optB88-vdW gives Pt2 S1 Se5 Zr1 in P3m1, no. 156 a min. optical phonon freq. at Γ (imag. as negative) of 24.50 1/cm. r²SCAN predicts that Al4 Ni1 in R-3m, no. 166 has a min. optical phonon freq. at Γ (imag. as negative) of 100.3 1/cm. GGA-PBEsol gives Hg1 Li2 S3 Se1 Si1 in Cm, no. 8 a min. optical phonon freq. at Γ (imag. as negative) of 46.80 1/cm, an average high-frequency dielectric constant of 6.020 and a mean long-wavelength refractive index of 2.454. PET-OMAD-S (machine-learned potential) predicts that ordered Mg0.75Zn0.25Pt in I4/mmm, no. 139 has a min. optical phonon freq. at Γ (imag. as negative) of 78.15 1/cm. GGA-PBEsol gives In1 Ir2 Sn1 in P4/mmm, no. 123 a min. optical phonon freq. at Γ (imag. as negative) of 56.72 1/cm, an ab-plane electron-phonon resistivity at room temperature of 13.95 μΩ cm, a c-axis resistivity due to electron-phonon scattering at room temperature of 7.149 μΩ cm, a λ of 0.365 and an electronic MFP λ_e (T = 300 K) of 13.52 nm. r²SCAN predicts that CaCu2Sn2 in C2/m (-1% uniaxial strain along [001]) has a min. optical phonon freq. at Γ (imag. as negative) of 94.96 1/cm. r²SCAN predicts that B1 Pd2 in Pnnm, no. 58 (-1.2% isotropic strain within the (100) plane) has a min. optical phonon freq. at Γ (imag. as negative) of 90.10 1/cm. GGA-PBEsol gives Ac1 F6 In1 in R-3m, no. 166 (under an applied pressure of 8 GPa) a min. optical phonon freq. at Γ (imag. as negative) of -126.3 1/cm, an average high-frequency dielectric constant of 2.776, a mean long-wavelength refractive index of 1.666 and an optical anisotropy Δn (n_e − n_o) of 0.040. GGA-PBEsol predicts that RuB in P-6m2 (-1% biaxial strain in the (10-10) plane) has a min. optical phonon freq. at Γ (imag. as negative) of 568.9 1/cm. GGA-PBEsol gives ordered Cd0.5Zn0.5Se0.75Te0.25 in Pm, no. 6 a min. optical phonon freq. at Γ (imag. as negative) of 32.81 1/cm. GGA-PBEsol predicts that Cd3 Sn1 Te4 in I-42m, no. 121 has a min. optical phonon freq. at Γ (imag. as negative) of 24.16 1/cm. PET-OMat-S (machine-learned potential) predicts that As2 Bi1 Y3 in P-3m1, no. 164 (+0.8% isotropic strain within the (0001) plane) has a min. optical phonon freq. at Γ (imag. as negative) of 77.33 1/cm. r²SCAN predicts that ordered Ga0.5Al0.5N in R3m, no. 160 (+1% isotropic strain within the (10-10) plane) has a min. optical phonon freq. at Γ (imag. as negative) of 116.6 1/cm, an average high-frequency dielectric constant of 4.845 and a mean long-wavelength refractive index of 2.201. Experiment gives Ga0.5Al0.5N (alloy, P63mc) an electronic permittivity of 4.4 (film, in the basal plane, infrared ellipsometry). GGA-PBEsol predicts that TiPtHg in P4/nmm (on the lattice of TiPtAu) has a min. optical phonon freq. at Γ (imag. as negative) of 52.51 1/cm. MACE-MPA-0 (machine-learned potential) gives In1 Ni3 Si2 in P6/mmm, no. 191 a min. optical phonon freq. at Γ (imag. as negative) of 47.11 1/cm. r2SCAN+D3(BJ) predicts that Y2In2Se5S in Cm (-4.5% uniaxial strain along [001], other dimensions held) has a min. optical phonon freq. at Γ (imag. as negative) of 27.62 1/cm. PET-OMat-S (machine-learned potential) gives Pd1 Te2 in P-3m1, no. 164 (-2.25% [0001] uniaxial strain, lateral dimensions fixed) a min. optical phonon freq. at Γ (imag. as negative) of 71.89 1/cm. r²SCAN predicts that cubic BN ([110], [001] shear strain component = +1.5%) has a min. optical phonon freq. at Γ (imag. as negative) of 1019 1/cm, an average κ_L at room temperature of 807.4 W/(m K) and an isotopically pure lattice thermal conductivity κ_pure at room temperature, averaged over x, y and z of 1805 W/(m K). Experiment gives unstrained BN (cubic, F-43m) a thermal conductivity of 6 W/(cm K), or 600 W/(m K) (300 K). HSE06+D3(BJ) gives Se3 Zr1 in P21/m, no. 11 (uniaxial strain ε = -2% along [010]) a min. optical phonon freq. at Γ (imag. as negative) of 51.79 1/cm. MACE-MPA-0 (machine-learned potential) gives Ag1 Rb1 S1 in P-6m2, no. 187 a min. optical phonon freq. at Γ (imag. as negative) of 73.87 1/cm. GGA-PBEsol predicts that ordered BaSe0.75Te0.25 in Pmmm, no. 47 has a min. optical phonon freq. at Γ (imag. as negative) of 46.27 1/cm, an average κ_L at room temperature of 3.962 W/(m K) and an isotopically pure lattice thermal conductivity κ_pure at room temperature, averaged over x, y and z of 4.011 W/(m K). HSE predicts that α-Ti (+1% [11-20] uniaxial strain, lateral dimensions fixed) has a min. optical phonon freq. at Γ (imag. as negative) of 36.19 1/cm. GGA-PBEsol gives TaW3 in Cmcm a min. optical phonon freq. at Γ (imag. as negative) of 142.3 1/cm, a λ of 0.175 and an electronic MFP λ_e (T = 300 K) of 26.06 nm. r2SCAN+rVV10 gives Ni1 Pd1 Se6 Tc1 in P312, no. 149 a min. optical phonon freq. at Γ (imag. as negative) of 57.64 1/cm.